DFT results

## LuIrTeO6 (space group P312)
hybrid DFT (HSE06) results
atomic volume: 12.3 A^3/atom

## RbOs2O6 β-pyrochlore
DFT (r2SCAN) results
atomic volume: 14.4 A^3/atom
measured: volume 14.34 Å³/atom (2 K, diffraction)

## Sr2GeTcO6 (space group P21/c)
DFT (r2SCAN) results
atomic volume: 11.7 A^3/atom

## Ca2Zn2HfN4 (space group R-3m)
DFT (r2SCAN) results
atomic volume: 12.6 A^3/atom

## Li3OsO4 (space group P21/c)
DFT (r2SCAN) results
atomic volume: 8.7 A^3/atom

## SrPb3 (space group Pm-3m)
DFT (r2SCAN) results
atomic volume: 31.3 A^3/atom
measured: SrPb3 (P4/mmm): volume 30.84 Å³/atom (diffraction)

## CoFeS4 (space group P21/c)
DFT (r2SCAN) results
atomic volume: 13.6 A^3/atom

## CaAlRuO5 (space group C2/c)
DFT (r2SCAN) results
atomic volume: 11.9 A^3/atom

## La2NCl3 (space group Ibam)
DFT (r2SCAN) results
atomic volume: 24.7 A^3/atom

## FePt5As (space group P4/mmm)
DFT (r2SCAN) results
atomic volume: 15.6 A^3/atom

## PbPt2I6 (space group P-1)
r2SCAN+rVV10 results
atomic volume: 36.7 A^3/atom

## Cd3GaSb3 (space group Pna21)
r2SCAN+rVV10 results
atomic volume: 29.7 A^3/atom